Formula & Symmetry & System & Functional & Remark & Result & lab value \\
\hline
fluorite-type SnO2 & Fm-3m & - & HSE06 & - & volume 10.7 Å³/atom & SnO2 (P42/mnm): volume = 11.92 Å³/atom (diffraction) \\
WFe4 & Fmmm & - & r2SCAN+rVV10 & - & volume 12.2 Å³/atom & - \\
MnCo3Ga4 & P4/mmm & - & PBEsol & - & lowest optical phonon at the zone centre (negative if imaginary) 91.88 cm⁻¹ & - \\
GaSe & Fm-3m & - & PET-OMat-S (machine-learned potential) & doubtful: it includes the strain energy of another functional's geometry & energy of formation -0.35 eV/atom & GaSe (phase not stated): formation enthalpy = -161.2 kJ/mol \\
CrW2 & C2/m & - & PBEsol & - & density of states within about 0.2 eV of the Fermi level 0.583 states/eV per atom; shear modulus (Hill average) 132.2 GPa; Young's modulus (Hill average) 346.1 GPa; Poisson's ratio (Hill average) 0.309; longitudinal speed of sound in a polycrystal 5.431 km/s; transverse speed of sound in a polycrystal 2.853 km/s & - \\
Sc3TiN4 & Cmmm & - & r²SCAN & - & electron-phonon coupling constant λ 0.315; electrons' mean free path at 300 K 11.86 nm & - \\
K4Na3AgO4 & I-42m & - & r²SCAN & - & energy of formation -1.09 eV/atom & - \\
FrNa2I2Br & Cm & - & r²SCAN & - & mean electron mass 0.35 m_e & - \\
BaCaIrGa & R3m & - & r²SCAN & - & lattice constant a 4.321 Å; lattice constant c 24.31 Å; density 5.569 g/cm³; mean distance to the nearest neighbour 2.851 Å & - \\
Nb2Mo4IrPt & Pmmm & - & rMS-RPBEl & - & density of states within about 0.2 eV of the Fermi level 1.125 states/eV per atom & - \\
In2Ga2STe3 & P3m1 & ε_biax = +3% in the (0001) plane, all other strains zero & r2SCAN+D3(BJ) & - & lowest optical phonon at the zone centre (negative if imaginary) 14.99 cm⁻¹ & - \\
HgScAu2Si2 & P-6m2 & - & LDA & - & volume 17.5 Å³/atom & - \\
MgZn3S2Se2 & R3m & +1% strain applied along the [0001] axis & PBEsol & without LO-TO splitting & top optical phonon 370 cm-1 & - \\
zinc-blende InP & F-43m & -1% biaxial strain in the (110) plane & PBEsol & - & energy relative to the unstrained cell 2.085 meV/atom; mean in-plane stress, positive in tension -1.304 GPa & - \\
Sn4S6TeSe & P3m1 & - & rVV10 & - & mean electron mass 0.39 m_e & - \\
InVSe2 & P-6m2 & +0.75% shear strain between [0001] and [1-100] & OFR2 & - & theoretical band gap 0.00 eV & - \\
CsCl-type RhIn & Pm-3m & ε_biax = -3% in the (001) plane, all other strains zero & HSE06 & without LO-TO splitting & top optical phonon 208 cm-1 & - \\
GaAl4As2Sb3 & I-4m2 & - & r²SCAN & - & energy of formation -0.33 eV/atom & - \\
D0a TiCu3 & - & uniaxially strained by -3% along [010], zero transverse strain & r²SCAN & without LO-TO splitting & top optical phonon 293 cm-1 & - \\
GaN & P42/mnm & - & DD-r2SCANH & - & theoretical band gap 3.71 eV & GaN (2H, P63mc): band gap = 3.39 eV (direct) \\
TeSe2 & C2 & - & rVV10 & doubtful: it relaxed to a cell whose proportions differ from the given one's by over 8%; without LO-TO splitting & top optical phonon 166 cm-1 & - \\
MgGa2GeN4 & I-42m & - & HSE06 & - & theoretical smallest direct gap 3.445 eV & - \\
YPd & Cmcm & - & AM05 & - & theoretical band gap 0.00 eV & - \\
GaAl2P2As & Imm2 & - & LAK & - & theoretical band gap 2.19 eV & - \\
CdIn2GeO6 & R-3 & - & r²SCAN & - & density 7.018 g/cm³; mean distance to the nearest neighbour 1.984 Å; lattice constant a 5.516 Å; lattice constant c 13.76 Å; mean distance from the Ge site to its 6 nearest neighbours 1.906 Å & - \\
Mg4CdO5 & I4/m & - & r²SCAN & - & lowest optical phonon at the zone centre (negative if imaginary) 172.2 cm⁻¹; mean lattice thermal conductivity at 300 K 9.084 W/(m K); lattice thermal conductivity across the c axis at 300 K 8.644 W/(m K); lattice thermal conductivity along the c axis at 300 K 9.965 W/(m K); mean lattice thermal conductivity at 300 K with a single isotope of each element 9.249 W/(m K) & - \\
In2Ga2S3Se & R3m & - & r2SCAN+D3(BJ) & - & lattice constant a 3.773 Å; lattice constant c 48.16 Å; density 4.565 g/cm³; mean distance to the nearest neighbour 2.457 Å & - \\
MgLaPd2Al & I-4m2 & - & PET-OMat-S (machine-learned potential) & - & volume 20.9 Å³/atom & - \\
Ag5AuZn4 & C2 & - & HSE06 & - & theoretical band gap 0.00 eV & - \\
Nb3Al5 & Cmmm & - & SevenNet-0 (machine-learned potential) & doubtful: it relaxed to a cell whose proportions differ from the given one's by over 8% & volume 16.5 Å³/atom & - \\
Mo2Co3Ag & P-6m2 & at the lattice parameters of Mo2Co3Ni & r2SCAN-L & - & net moment 0.43 μB/atom & - \\
CuIn3P2S2 & P-4m2 & - & WC & - & theoretical band gap 0.00 eV & - \\